DFT results

compound & space group & case & functional & remark & result & measured \\
\hline
rhombohedral InScZnO$_{4}$ & R3m & (11$\bar{2}$0) slab, film 6.8 angstroms in thickness & MACE-MPA-0 (machine-learned potential) & - & surface energy σ 0.98 J/m2 & - \\
hexagonal CoPd & P$\bar{6}$m2 & (11$\bar{2}$0) slab, film 4.0 angstroms in thickness & DFT (PBEsol) & - & surface energy σ 2.19 J/m2 & - \\
rhombohedral Ga$_{2}$SeS & R3m & isolated sheet, 1-layer-thick film & PBE+D3(BJ) & - & mean nearest-neighbor separation 2.421 Å; thickness excluding van der Waals radii 4.731 Å; lattice constant a 3.703 Å & - \\
cubic MnSe & Fm$\bar{3}$m & (0 0 1) slab, film 5.2 angstroms in thickness & DFT (PBE) & not the ground state & net magnetization 2.35 μB/atom & - \\
InGaSb2 & P3m1 & (11-20) surface, 4.5 Å film & DFT (PBEsol) & - & computed E$_{g}$^dir 1.251 eV & bulk Ga0.5In0.5Sb (alloy, F-43m): band gap = 0.34 eV \\
tetragonal RuCuAl$_{4}$ & P4/nmm & (1 0 0) slab, film 8.3 angstroms in thickness & r²SCAN+SOC & doubtful: it includes the strain energy of another functional's geometry & surface energy σ 1.35 J/m2 & - \\
rhombohedral YAlO$_{3}$ & R$\bar{3}$c & - & DFT (PBE) & doubtful: it includes the strain energy of another functional's geometry & heat of formation -3.30 eV per atom & YAlO3 (perovskite, Pnma): formation enthalpy = -1813.4 kJ/mol (298 K) \\
trigonal SnSSe & P3m1 & $\mathrm{Sb_{Sn}}$ (next to 6 Se), dopant: Sb, 12.5% & PBE+D3(BJ) & - & lattice constant a 3.752 Å; lattice parameter c 11.88 Å; ⟨d⟩ from the doped site to its 6 NNs 2.745 Å; change in cell volume per atom 0.143 % & - \\
monoclinic KSbS$_{2}$ & C2/c & - & PBE+D3(BJ) & - & computed band gap 1.60 eV & band gap = 1.67 eV (polycrystal, 300 K, database entry flagged as not calculated) \\
monoclinic Si$_{4}$GeSn$_{3}$ & Cm & $\mathrm{As_{Ge}}$, site fraction 1/4 & rVV10 & doubtful: it includes the strain energy of another functional's geometry & energy of substitution 0.38 eV & - \\
trigonal TiPtS$_{2}$Se$_{2}$ & P$\bar{3}$m1 & $\mathrm{Fe_{Pt}}$, site fraction 1/4 & rev-vdW-DF2 & - & energy of substitution 0.18 eV & - \\
SnGeSe4 & P2/m & - & r²SCAN+rVV10 & - & computed band gap 0.27 eV & - \\